lead selenide (Pb6Se5) in C2/m, no. 12 / r²SCAN / electronic density of states near the Fermi level (within about 0.4 eV) 0.175 states/eV per atom / highest Gamma-point phonon wavenumber of the calculated cell 142.6 cm⁻¹
Ta-W-Cu compound Ta2WCu in Fm-3m, no. 225 / PET-OMat-S (machine-learned potential) / lowest zone-centre optic mode frequency (negative when imaginary) 121.8 cm⁻¹
Nb-Mo-Cu compound NbMo2Cu in P4/mmm, no. 123 / SOGGA / electronic density of states near the Fermi level (within about 0.2 eV) 0.708 states/eV per atom / Fermi velocity averaged over the Fermi surface 5.455 10⁵ m/s
strontium copper silicide (Sr2CuSi) in R3m, no. 160, at the lattice parameters of Sr2CuGa / HSE / net magnetic moment μ 0.13 μB per atom
Zr2TaSe4Te2 in C2/m, no. 12 / M11-L (remark: doubtful) / electronic density of states near the Fermi level (within about 0.2 eV) 0.444 states/eV per atom
cubic Hf3N4 in I-43d, -1.5% uniaxial strain along [110] / PET-MAD-S 1.6 (machine-learned potential) / volume per atom 10.8 Å³/atom; vs expt.: unstrained Hf3N4 (I-43d): volume 10.75 Å³/atom (diffraction)
TaSi3CGe3 in Pmm2, no. 25 / GGA-PBEsol / ΔEf 0.28 eV per atom
Sc3AlO6 in R-3 / r²SCAN (remark: without LO-TO splitting) / highest optical phonon frequency at Γ 709 cm⁻¹
indium gallium selenide (In3GaSe4) in R3m, no. 160, +0.8% strain applied along the [11-20] axis / MACE-MPA-0+D3(BJ) (machine-learned potential) / E(ε) − E(0) 0.335 meV atom⁻¹ / uniaxial stress (+ tensile, − compressive) 0.459 GPa
Cu2HgGeS2Te2 in C2, no. 5, -1% isotropic strain within the (010) plane / PET-OMat-S (machine-learned potential) / E(ε) − E(0) 0.917 meV atom⁻¹ / direction-averaged in-plane stress σip (positive for tension) -0.609 GPa
Pb2STe in I-42d, no. 122 / PET-OMAD-S (machine-learned potential) (remark: without LO-TO splitting) / highest optical phonon frequency at Γ 188 cm⁻¹
barium niobium oxide (Ba2Nb2O7) in C2/m, no. 12 / HSE06+BSE / binding energy E_bind of the lowest momentum-direct exciton 1.685 eV / photon energy of the first optically allowed exciton resonance 4.424 eV / n(589 nm) with excitonic effects 1.905
Sn2PbSiO8 in Imm2, no. 44 / GW (G0W0@r2SCAN) / computed energy band gap 1.99 eV
NiPbO3 in R-3 / HSE (remark: doubtful: it relaxed to a cell whose proportions differ from the given one's by over 8%) / ΔEf -0.87 eV per atom
IrCu in P4mm / vdW-DF / electronic density of states near the Fermi level (within about 0.2 eV) 1.068 states/eV per atom
Cd2MgSeTe2 in P3m1, no. 156 / GGA-PBEsol / c13 29.52 GPa / c33 68.04 GPa / c44 11.89 GPa / Poisson's ratio (Hill) 0.354 / longitudinal wave velocity of the polycrystalline aggregate 3.445 km s⁻¹ / shear sound speed (polycrystalline) 1.637 km s⁻¹
copper zirconium chloride (Cu2ZrCl6) in R-3, no. 148 / TM (remark: doubtful: it includes the strain energy of another functional's geometry) / ΔEf -1.22 eV per atom
calcium mercury zinc telluride (Ca3HgZn2Te6) in P3m1, no. 156 / GGA-PBEsol (remark: doubtful) / average high-frequency dielectric constant 7.378 / n_avg (long-wavelength limit, mean over directions) 2.716
Y-Sc-Ag compound YScAg4 in C2/m, no. 12, +1% isotropic strain within the (010) plane / SevenNet-0 (machine-learned potential) / volume per atom 20.7 Å³/atom
TiCoNiAl3 in I4/mmm / r²SCAN / net magnetic moment μ 0.19 μB per atom
Al4SiC4 in P6_3mc, no. 186, +2.25% axial strain along [11-20] at fixed cross-section / AM05 / computed smallest valence-to-conduction band gap at the same k-point 1.634 eV; vs expt.: unstrained Al4SiC4 (hexagonal wurtzite-type Al4SiC4, P63mc): smallest direct gap 3.2 eV (phase modulated spectroscopic ellipsometry)
Ca-Pd-Zn compound Ca4PdZn in P4/mmm, no. 123 / DFT-LDA / volume per atom 26.6 Å³/atom
Pd-Ag-Al compound PdAgAl2 in P4/mmm, no. 123 / GGA-PBEsol / volume per atom 14.9 Å³/atom
moncheite (PtTe2) / vdW-DF2 / volume per atom 29.9 Å³/atom; vs expt.: volume 24.43 Å³/atom (diffraction)